DFT results

1. Ga2AlP3 in P3m1, no. 156, (11-20) surface plane, 3.9 Å thick layer: GGA-PBE electron affinity (EA) 3.73 eV
2. ordered Sn0.25Si0.25Ge0.5 in R3m, no. 160, (11-20) surface plane, slab thickness 8.4 Å, H-passivated: optB86b-vdW electron affinity (EA) 3.80 eV
3. WS2 in P63/mmc, sheet, 3 layers: rev-vdW-DF2 electron affinity (EA) 4.15 eV [experiment: WS2 (R3m): electron affinity = 3.62 eV (film, 1 layer, inverse photoemission with UPS)]
4. YNbO4 in P2_1, no. 4, (100) surface plane, 15.6 Å thick layer: r²SCAN electron affinity (EA) 3.94 eV
5. GeAsSe, neutral Ge-on-As antisite in a sheet, 24-atom cell: PBE+D3(BJ) electron affinity (EA) 4.91 eV
6. InGaO3 in R-3, no. 148, (0001) surface plane, 14.3 Å thick layer: r²SCAN electron affinity (EA) 3.89 eV
7. beta-GaSe in P6_3/mmc, no. 194, nanosheet, 3 ML: r2SCAN+D3(BJ) electron affinity (EA) 3.70 eV [experiment: GaSe (phase not stated): electron affinity = 3.35 eV]
8. TiSn4S10, nanosheet: GGA-PBE electron affinity (EA) 5.79 eV
9. 1T-HfS2, nanosheet, 3 ML: PBE0@PBE electron affinity (EA) 4.53 eV
10. Li2HfF6 in P-31m, no. 162, (11-20) surface plane, 10.1 Å thick layer: HSE06@PBE electron affinity (EA) 2.37 eV
11. BaZrGe2 in Pmn2_1, no. 31, (100) surface plane, 3.9 Å thick layer: GGA-PBE electron affinity (EA) 2.55 eV
12. scheelite LaNbO4, (001) surface plane, 11.7 Å thick layer: rev-vdW-DF2 electron affinity (EA) 3.22 eV
13. InSbSe3, neutral Se vacancy (next to 3 Sb) in a sheet, 35-atom cell: HSE (remark: doubtful) electron affinity (EA) 5.00 eV
14. Ga3Te2Se in Cm, no. 8, nanosheet, 2 ML: r2SCAN+D3(BJ) (remark: doubtful) electron affinity (EA) 3.81 eV
15. In6SbAs2P3 in P31m, no. 157, (10-10) surface plane, 6.5 Å thick layer: r²SCAN electron affinity (EA) 4.20 eV
16. GaP, (110) surface plane, 3.9 Å thick layer: HSE06@PBE electron affinity (EA) 3.47 eV [experiment: electron affinity = 3.74 eV ((110) face, photoemission ionisation energy less the band gap)]